{"formula": "B11 TiAg", "case": "+0.75% uniaxial deformation along [100]", "lab value": "unstrained TiAg (P4/mmm): volume = 17.17 Å³/atom (diffraction)", "xc": "DFT-PBEsol", "volume [Å³/atom]": 17}
{"formula": "lithium metatitanate (Li2TiO3)", "sg": "Immm, No. 71", "xc": "DFT-PBEsol", "elastic Debye temperature [K]": 841.3}
{"formula": "Au3Na5O4", "sg": "I4/mmm, No. 139", "xc": "MACE-MPA-0 (machine-learned potential)", "bulk modulus [GPa]": 53}
{"formula": "Au2CuSn", "sg": "P-6m2", "xc": "DFT-PBEsol", "volume [Å³/atom]": 19}
{"formula": "Ba2LaTaO6", "sg": "R-3, No. 148", "case": "+3% (0001) biaxial strain", "xc": "DFT-PBE", "volume [Å³/atom]": 17}
{"formula": "HfWS4", "sg": "P-4m2, No. 115", "xc": "PET-OMat-S (machine-learned potential)", "volume [Å³/atom]": 19}
{"formula": "Ga7Te10", "sg": "R32, No. 155", "case": "+2.4% uniaxial deformation along [1-100]", "lab value": "unstrained Ga7Te10 (R32): volume = 31.10 Å³/atom (diffraction)", "xc": "DFT-PBEsol", "volume [Å³/atom]": 31}
{"formula": "Co4B3", "sg": "C2/c", "case": "-1.5% biaxial strain in the (100) plane", "xc": "MACE-MPA-0 (machine-learned potential)", "volume [Å³/atom]": 8}